Calculated properties

tetragonal NiCu intermetallic (space group I4₁/amd) / EAM (force field) / atomic volume: 11.6 Å³/atom
hexagonal Ge2Sb2Te5 (space group P-3m1), +2% uniaxial strain along [11-20], other dimensions held / r2SCAN meta-GGA / calculated minimum direct band gap: 0.275 eV [lab value: unstrained Ge2Sb2Te5 (hexagonal, P-3m1): optical gap 0.5 eV]
hexagonal HfTaN₂ (hafnium tantalum nitride) (space group P6̄m2) / RPBE / near-Fermi-level density of states (DOS, window half-width ≈ 0.2 eV): 0.334 states/eV per atom / average Fermi velocity: 4.788 10⁵ m/s
hexagonal BaMoS₃ (barium molybdenum sulfide) (space group P6₃/mmc), biaxially strained by -0.8% in the (112̄0) plane / SevenNet-l3i5 (machine-learned potential) / energy relative to the unstrained structure: 0.802 meV per atom / average in-plane stress (tensile positive): -0.717 GPa
zinc-blende cadmium(II) sulfide (space group F4̄3m) / GW (G₀W₀@PBEsol) / calculated minimum direct band gap: 1.874 eV [lab value: band gap 2.41 eV (cubic)]
rhombohedral ordered ZnS₀.₈Se₀.₂ (space group R3m) / DFT (PBE) / heat of formation: -0.78 eV per atom
trigonal HfZrAlN₃ (hafnium zirconium aluminum nitride) (space group P3m1) / MACE-MPA-0 (machine-learned potential) / bulk elastic modulus: 224 GPa
trigonal ordered Mg₀.₅Zn₀.₅O (space group P3m1), biaxially strained by +2% in the (101̄0) plane / rigid-ion Morse (force field) / energy relative to the unstrained structure: 4.029 meV per atom / average in-plane stress (tensile positive): 2.768 GPa
rhombohedral K₂MoCl₃Br₃ (space group R3m), uniaxial ε_[0001] = -2.25%, ε⊥ = 0 / DFT (PBE) / near-Fermi-level density of states (DOS, window half-width ≈ 0.2 eV): 0.601 states/eV per atom / spin polarization around the Fermi energy: 100 % / highest spin moment of any atom: 1.629 μ_B / energy relative to the unstrained structure: 1.717 meV per atom / uniaxial normal stress (compression negative): -0.558 GPa
wurtzite GaAs (space group P63mc), +3.6% uniaxial strain along [11-20] / GFN1-xTB (tight binding) / lowest Γ-point phonon frequency excluding acoustic modes (imaginary reported as negative): 47.02 cm⁻¹
CdBiSbTe₄, isolated sheet, lattice fixed to that of MnBiSbTe₄ / DFT (PBE) / ionization potential (IP): 4.73 eV
Li2TiO3 (space group C2/m), C2/m order with 50% unlike pairs / rigid-ion Morse (force field) / energy relative to the ordered C2/c structure: 0.251 meV per atom
tetragonal NaKNiF₄ (sodium potassium nickel fluoride) (space group I4mm) / DFT (PBEsol) (remark: doubtful) / effective mass of electrons: 1.49 mₑ
cubic CeLaRu₄ intermetallic (space group F4̄3m), external pressure of 8 GPa / DFT (PBEsol) / atomic volume: 17.0 Å³/atom
monoclinic ordered ZnGa₀.₅Al₁.₅O₄ (space group Cm), biaxially strained by -0.75% in the (001) plane / DFT (PBE) (remark: doubtful) / directionally averaged hole effective mass (harmonic mean): 1.495 mₑ
cubic PbScO₃ (lead scandium oxide) (space group Pm3̄m) / DFT (PBE) / heat of formation: -1.98 eV per atom
tetragonal CoPtSi₄ (cobalt platinum silicide) (space group P4/mmm), lattice fixed to that of CoNiSi₄ / DFT-LDA / near-Fermi-level density of states (DOS, window half-width ≈ 0.2 eV): 0.183 states/eV per atom
triclinic FeAl₂O₄F (space group P1) / r2SCAN meta-GGA / highest spin moment of any atom: 4.100 μ_B
tetragonal RuNiAl₂ intermetallic (space group P4/mmm), biaxially strained by +0.8% in the (001) plane / MACE-MPA-0 (machine-learned potential) / lowest Γ-point phonon frequency excluding acoustic modes (imaginary reported as negative): 147.2 cm⁻¹
CsCl-type ruthenium monosilicide (space group Pm3̄m) / DFT-LDA / heat of formation: -0.68 eV per atom [lab value: RuSi (phase not stated): formation enthalpy -84.5 kJ/mol (298 K)]
LaScO3 (space group P3m1) / GW (G₀W₀@PBE) / calculated minimum direct band gap: 5.458 eV [lab value: LaScO3 (Pnma): band gap 6.0 eV (onset of optical conductivity)]
monoclinic LuSbAs (space group C2), ε_[010] = -1.5%, uniaxial / PET-OMat-S (machine-learned potential) / energy relative to the unstrained structure: 2.595 meV per atom / uniaxial normal stress (compression negative): -2.347 GPa
tetragonal Ba₂ScNbO₆ (barium scandium niobium oxide) (space group P4/mmm) / WC (remark: doubtful: it includes the strain energy of another functional's geometry) / heat of formation: -3.17 eV per atom
rhombohedral Pd₃Au₃Sn₂ intermetallic (space group R3̄m) / WC / near-Fermi-level density of states (DOS, window half-width ≈ 0.2 eV): 0.417 states/eV per atom